{"formula": "hexagonal intermetallic TiCd2", "sg": "#194", "case": "keeping the TiZn2 lattice", "xc": "PBE", "remark": "doubtful", "net magnetization [Bohr magnetons per atom]": 0.36}
{"formula": "Sn2GeC", "sg": "Pm", "xc": "PET-OMat-S (machine-learned potential)", "formation energy from the elements [eV atom⁻¹]": 0.49}
{"formula": "hexagonal vanadium ruthenium silicide (VRuSi)", "sg": "#189", "xc": "PBE", "formation energy from the elements [eV atom⁻¹]": -0.47}
{"formula": "hexagonal Cd3BiNAs2", "sg": "#187", "xc": "r²SCAN", "density ρ [g cm⁻³]": 6.357, "average nearest-neighbor distance [Å]": 2.468, "lattice parameter a [Å]": 4.399, "c-axis lattice parameter [Å]": 11.07, "N-site bond length averaged over the 5 nearest neighbours [Å]": 2.488}
{"formula": "orthorhombic SiSe2", "sg": "#72", "case": "+0.75% (001) biaxial strain", "xc": "r2SCAN+rVV10", "mean atomic volume [Å^3/atom]": 28.3, "measured": "unstrained SiSe2 (Ibam): volume = 28.25 Å³/atom (diffraction)"}
{"formula": "rhombohedral intermetallic Co3Ag3Sn2", "sg": "#160", "xc": "RPBE", "electronic DOS in a window of about ±0.2 eV centered on the Fermi energy [states/eV per atom]": 0.739, "spin polarisation near the Fermi level [%]": -47.51, "maximum spin magnetic moment on a single atom [Bohr magnetons]": 1.620}
{"formula": "NiAs-type IrSn", "sg": "#194", "case": "[1-100] axis strained uniaxially by +3%", "xc": "PBE", "electronic DOS in a window of about ±0.2 eV centered on the Fermi energy [states/eV per atom]": 0.433, "average Fermi velocity [10⁵ m/s]": 7.110, "strain energy [meV per atom]": 5.743, "uniaxial normal stress (compression negative) [GPa]": 3.003}
{"formula": "Sn5Ge4Pb", "sg": "R3m", "xc": "SevenNet-l3i5 (machine-learned potential)", "Hill shear modulus [GPa]": 9.64, "polycrystalline Young's modulus (Hill) [GPa]": 26.94, "C11 [GPa]": 55.87, "C12 [GPa]": 35.06, "C13 [GPa]": 36.37, "C33 [GPa]": 64.89}